r2SCAN+D3(BJ) gives monoclinic CO₂ (C2/c) a calculated band-gap energy of 7.16 eV.
vdW-DF-C09 gives La2CoCrO6 (R-3) a magnetization M of 0.30 μ_B/atom.
HSE06 predicts that rhombohedral Be₂NaP₃Zn₂ (R3m) (ordered R3m structure with 67% unlike-atom pairs) has a calculated band-gap energy of 1.07 eV.
PBEsol gives TaTiCo10 (Pmmm) a formation energy per atom of -0.14 eV per atom.
mBEEF predicts that tetragonal AgCo₄Cu (P4/mmm) has a density of states within about 0.2 eV of the Fermi energy of 0.802 states/eV per atom, a degree of spin polarisation around EF of -67.22 % and a largest atomic spin magnetic moment of 1.884 Bohr magnetons.
HSE06 gives trigonal Al₂Mn₆O (P3̄m1) a largest atomic spin magnetic moment of 3.923 Bohr magnetons.
r2SCAN predicts that trigonal ordered SnS₀.₂₅Se₁.₅Te₀.₂₅ (P3m1) has a calculated band-gap energy of 0.00 eV.
PBEsol predicts that orthorhombic Ge₂LaMn₂N (Cmmm) has a formation energy per atom of -0.63 eV per atom.
v2-sregTM predicts that 3R-MoS2 (R3m) (+3% shear strain between [1-100] and [0001]) has a mh* (harmonic average over directions) of 0.791 mₑ. Experiment gives unstrained MoS2 (2H, P63/mmc) a hole mass of 0.8 m_e (in the basal plane, 20 K, ARPES).
HSE12 predicts that rhombohedral Ba₂BiO₆Ta (applied [11̄00]–[0001] shear of +3.6%) has a calculated direct band gap of 3.961 eV. As measured, Ba2BiO6Ta (R-3) has a band gap of 3.2 eV (film, 40 nm, optical absorption).
r2SCAN predicts that trigonal ordered Ta₀.₅Nb₀.₅N (P3̄m1) has a calculated band-gap energy of 0.00 eV.
optB88-vdW predicts that PtRhNiAl3 (I4/mmm) has a density of states within about 0.4 eV of the Fermi energy of 0.380 states/eV per atom.
r2SCAN predicts that rhombohedral AsCo₃O₈ (R3̄m) (pressurized to 20 GPa) (remark: doubtful: the average over energy may be far from the value at the Fermi level itself, and can even change the other way) has a density of states within about 0.4 eV of the Fermi energy of 0.448 states/eV per atom.
HSE06 predicts that Fe5CoPd2Ni2 (P4/mmm) (+1% biaxial strain in the (001) plane) (remark: doubtful: it relaxed to a cell whose proportions differ from the given one's by over 8%) has a calculated band-gap energy of 0.00 eV.
PBEsol gives tetragonal AgCu₃In₅ (I4̄m2) a formation energy per atom of 0.01 eV per atom.
PET-MAD-S 1.6 (machine-learned potential) gives NaCu2SbS4 (I-42m) a lowest zone-center optical phonon frequency (negative if imaginary) of 71.36 1/cm.
PET-OMAD-S (machine-learned potential) gives tetragonal InRu₄Zr₅ (P4/mmm) (+1.2% uniaxial deformation along [100]) an energy difference ΔE with respect to the unstrained lattice of 1.634 meV/atom and a σ_uniaxial (tensile > 0) of 2.362 GPa.
PBEsol+DMFT predicts that cubic ordered Zr₀.₅Ti₀.₅Co (Fm3̄m) (-2.4% equibiaxial strain in (111), other strain components zero) has a largest paramagnetic-state d-shell local moment at long times of 0.460 Bohr magnetons, a largest equal-time local magnetic moment of any d shell of 1.618 Bohr magnetons and a quasi-particle mass in units of the bare band mass of 1.645.
r2SCAN gives orthorhombic Cu₂V (Cmcm) a volume per atom of 12.1 Å³/atom.
PBEsol+DMFT gives tetragonal CrNbPt₆ (P4/mmm) a largest paramagnetic-state d-shell local moment at long times of 3.954 Bohr magnetons and a largest equal-time local magnetic moment of any d shell of 4.102 Bohr magnetons.
PET-OMat-S (machine-learned potential) gives rhombohedral Co₂Fe₃Zn₃ (R3m) (pressurized to 3 GPa) a volume per atom of 11.8 Å³/atom.
PET-OMat-S (machine-learned potential) gives tetragonal IrTi₅ (P4/mmm) a volume per atom of 16.5 Å³/atom.
PBEsol predicts that rhombohedral Cu₄In₃Sb₂Sn₃ (R3m) (constrained to the Au₄In₃Sn₃Sb₂ lattice) has a density of states within about 0.4 eV of the Fermi energy of 0.464 states/eV per atom.
PBEsol predicts that Y4SnSbS2 (P2/m) has a calculated band-gap energy of 0.00 eV.